compound & space group & system & functional & remark & result & measured \\
\hline
In$_3$GaAl$_2$P$_6$ & P3m1 & shear strain of +2.25% between the [11$\bar{2}$0] and [0001] directions & HSE06@PBE & - & calculated minimum direct band gap 1.606 eV & - \\
VO$_2$ & Fm$\bar{3}$m & external pressure of 6 GPa & MACE-MPA-0 (machine-learned potential) & - & lowest zone-center optical phonon frequency (negative if imaginary) 212.7 cm^-1 & - \\
In$_3$GaN$_4$ & Pm & - & PET-MAD-S 1.6+D3(BJ) (machine-learned potential) & - & cell volume per atom 14.3 Å³/atom & - \\
Al$_3$PAs$_2$ & P3m1 & - & LDA & - & electron effective mass m* 0.32 m_e & - \\
Cd$_2$HgZnS$_4$ & P3m1 & +0.8% (0001) biaxial strain & HSE06@PBE & - & calculated minimum direct band gap 1.584 eV & - \\
In$_3$PAs$_2$ & I$\bar{4}$m2 & - & PBE & doubtful & Voigt–Reuss–Hill shear modulus 24.75 GPa; Young's modulus E in the Hill approximation 64.03 GPa; c$_{11}$ 89.65 GPa; c$_{12}$ 25.47 GPa; c$_{13}$ 40.46 GPa; c$_{33}$ 73.55 GPa & - \\
MnFeNi$_6$ & P4/mmm & - & LDA & - & net spin moment 1.17 Bohr magnetons per atom & - \\
Ba$_2$ZrTiO$_6$ & P4mm & (110) plane strained biaxially by -3%, remaining dimensions unchanged & WC & - & calculated bandgap energy 2.55 eV & unstrained Ba2ZrTiO6 (alloy, Pm-3m): band gap = 3.3 eV (diffuse reflectance) \\
1T-HfSe$_2$ & - & - & HSE06 & - & calculated bandgap energy 0.91 eV & band gap = 1.13 eV (n-type) \\
HfSiO$_4$ & I$\bar{4}$m2 & lattice fixed to that of HfTiO$_4$ & PBE & without LO-TO splitting & ω$_{max}$(Γ) 660 cm^-1 & unstrained HfSiO4 (I41/amd): highest zone-centre phonon = 1018 cm⁻¹ (Raman spectroscopy) \\
2H-WSe$_2$ & - & external pressure of 1.5 GPa & LDA & - & calculated minimum direct band gap 1.638 eV & WSe2 (2H, P63/mmc) at ambient pressure: smallest direct gap = 1.71 eV (77 K, A exciton transition energy, exciton binding not added) \\
Cd$_2$ZnS$_2$Se & P3m1 & - & PET-OMAD-S (machine-learned potential) & - & formation energy -0.62 eV per atom & - \\
PdCo$_2$GeSi$_2$ & P4mm & external pressure of 4 GPa & PBEsol & - & calculated bandgap energy 0.00 eV & - \\
InGaPAs & P3m1 & external pressure of 1 GPa & PET-OMAD-S (machine-learned potential) & - & cell volume per atom 23.7 Å³/atom & - \\
MgY$_4$ScFe$_2$ & R$\bar{3}$m & - & PBE & - & mean density of states in a window of roughly ±0.2 eV centred on E$_F$ 1.601 states/eV per atom; electron spin polarization in an energy window around E$_F$ -43.42 %; maximum spin magnetic moment on a single atom 2.271 μ_B & - \\
Mo$_2$Si$_3$C$_5$ & P3m1 & - & MACE-MPA-0 (machine-learned potential) & - & c$_{44}$ 71.46 GPa & - \\